{"compound": "Ba3S2Se", "space_group": "P-3m1", "method": "AM05", "computed smallest direct gap [eV]": 2.465}
{"compound": "rhombohedral MgZnO₂", "space_group": "R3m", "system": "at 6 GPa", "method": "GLLB-SC", "computed smallest direct gap [eV]": 3.988, "measured": "MgZnO2 (alloy, P63mc): band gap = 4.5 eV (film)"}